DFT results

## CdGeI$_4$ (space group P2/m)
vdW-DF3-opt2 results
volume: 36 Å³ per atom

## Au3Si (space group P63/mmc)
HSE12s results
volume: 17 Å³ per atom

## Ge$_2$Si (space group P3m1), -1.5% biaxial strain in the (0001) plane
GFN1-xTB (tight binding) results
volume: 23 Å³ per atom

## Sr$_2$SbI (space group R$\bar{3}$m)
LDA results
volume: 37 Å³ per atom

## K2CdBr4 (space group C2/m)
LDA results
remark: doubtful: it relaxed to a cell whose proportions differ from the given one's by over 8%
volume: 29 Å³ per atom

## nickel copper silicide NiCu$_2$Si (space group I4/mmm)
vdW-DF3-opt2 results
volume: 11 Å³ per atom

## Gd$_2$Si$_2$O$_7$ (space group C2/m), +0.75% biaxial strain in the (100) plane
r²SCAN results
volume: 14 Å³ per atom
experimental value: unstrained Gd2Si2O7 (P-1): volume 12.29 Å³/atom (diffraction)

## hafnium nitride Hf$_3$N (space group P6$_3$22)
HSE results
volume: 17 Å³ per atom

## SbSeH (space group P-1)
rVV10 results
volume: 23 Å³ per atom

## P$_2$Te$_2$O$_7$ (space group C2/m)
BEEF-vdW results
volume: 17 Å³ per atom

## intermetallic V$_3$Mo$_5$ (space group P4/mmm), -1% biaxial strain in the (001) plane
GGA-PBEsol results
volume: 14 Å³ per atom

## beryllium manganese telluride BeMn$_3$Te$_4$ (space group Cm)
GGA-PBEsol results
volume: 27 Å³ per atom

## Hf$_2$CN (space group Pnnm)
GAM results
volume: 12 Å³ per atom

## cadmium selenide CdSe (space group P4$_2$/mnm)
PBEsol+D3(BJ) results
volume: 29 Å³ per atom
experimental value: CdSe (P63mc): volume 28.05 Å³/atom (diffraction)

## Cs2ZnH4 (space group I4/mmm)
rev-vdW-DF2 results
volume: 18 Å³ per atom

## intermetallic NbRh (space group P4/mmm)
MS2 results
volume: 16 Å³ per atom
experimental value: volume 15.38 Å³/atom (diffraction)

## magnesium cadmium zinc telluride Mg$_3$Cd$_2$ZnTe$_6$ (space group P3m1)
r²SCAN results
volume: 33 Å³ per atom

## ZnCd$_3$SeTe$_3$ (space group R3m), -0.75% biaxial strain in the (10-10) plane
GGA-PBEsol results
volume: 31 Å³ per atom

## Ga3AlN3P (space group R3m), +1% biaxial strain in the (0001) plane
MACE-MPA-0 (machine-learned potential) results
volume: 14 Å³ per atom

## BeCu2Br2Cl2 (space group Fmm2)
GGA-PBEsol results
volume: 21 Å³ per atom

## Cd$_5$S$_2$SeTe$_2$ (space group R3m)
LDA results
volume: 29 Å³ per atom

## intermetallic BaMg$_2$AuAg (space group Fmm2)
GGA-PBEsol results
volume: 25 Å³ per atom

## HfTiZrPd (space group P4mm)
SevenNet-0 (machine-learned potential) results
volume: 19 Å³ per atom

## intermetallic IrRu$_3$ (space group Pmmm)
GGA-PBEsol results
volume: 14 Å³ per atom